First-principles data

In5P2As3 (Imm2)
functional: PBE
a: 4.311 Å
b lattice parameter: 21.56 Å
cell length c: 6.088 Å

In5PAs4 (R3m), (11-20) surface, 6.4 Å film
functional: PBE
CBM depth below vacuum: 4.40 eV

CaSc2Te2Se2 (P2/m)
functional: HSE06
calculated electronic band gap: 1.20 eV

ordered Sc0.5Al0.5N, (11-20)-cut slab, about 9 Å thick ({110} on the underlying cubic axes)
functional: PW91
CBM depth below vacuum: 2.72 eV

Bi2Te3 (R-3m), sheet, 3 layers
functional: HSE06
calculated electronic band gap: 0.77 eV
lab value: Bi2Te3 (R-3m): band gap 0.1 eV (film, 2 layers, Scanning tunnelling spectroscopy)

ordered PtGe0.5Si0.5 (Pmma), (100) surface plane, 5.0 Å film
functional: LDA
remark: doubtful: it includes the strain energy of another functional's geometry
E_surf: 1.11 J m-2

MnFeSeTe (Pmm2), ultrathin sheet, 1 layer
functional: PBE+D3(BJ)
⟨dNN⟩: 2.436 Å
vertical distance between the top and bottom atoms: 3.449 Å
a: 3.509 Å
b lattice parameter: 3.624 Å

cubic ZrOS, (001) surface plane, 11.4 Å film
functional: revPBE
CBM depth below vacuum: 2.62 eV